First-principles data

Within r2SCAN, VAgGa2 (space group P4/mmm) is found to have a V/N of 15.1 Å3/atom.

Within PBEsol, Al2GaN3 (space group Imm2) (at 9 gigapascals) is found to have a V/N of 10.3 Å3/atom.

Si3C (space group P-4m2) (-0.8% (001) biaxial strain) was studied in PET-OMat-S (machine-learned potential), where its V/N equals 14.8 Å3/atom.

GeSi5C6 (space group Pmm2) was studied in HISS, where its V/N equals 10.4 Å3/atom.

Within r2SCAN, InBPAs (space group Pmm2) is found to have a V/N of 19.0 Å3/atom.

Au3Cr (space group Pm-3m) was studied in rVV10, where its V/N equals 17.9 Å3/atom.

PtRu2Y3 (space group P4/mmm) was studied in PET-OMat-S (machine-learned potential), where its V/N equals 20.2 Å3/atom.

InAl3P3Bi (space group P3m1) was studied in PBEsol, where its V/N equals 24.1 Å3/atom.

Cu3Al (space group P63/mmc) was studied in EAM (force field), where its V/N equals 13.2 Å3/atom.

Within HSE06, Ni6HfSb (space group P4/mmm) is found to have a V/N of 12.5 Å3/atom.

Within PBEsol, Co2ZrP2 (space group P-3m1) is found to have a V/N of 13.7 Å3/atom.

Within PET-MAD-S 1.6 (machine-learned potential), GaLiK2F6 (space group Fm-3m) is found to have a V/N of 12.5 Å3/atom.

SnInAg (space group Ima2) was studied in r2SCAN, where its V/N equals 23.0 Å3/atom.

Within PBEsol, rock-salt AgCl (+1.6% axial strain in the [111] direction) is found to have a V/N of 20.2 Å3/atom. Experimentally, unstrained AgCl (Fm-3m) has a volume of 21.33 Å³/atom (diffraction).

Pt3Al (space group I4/mcm) was studied in HSEsol+SOC, where its V/N equals 14.3 Å3/atom.

Ni7Co (space group Fm-3m) was studied in r2SCAN, where its V/N equals 10.6 Å3/atom.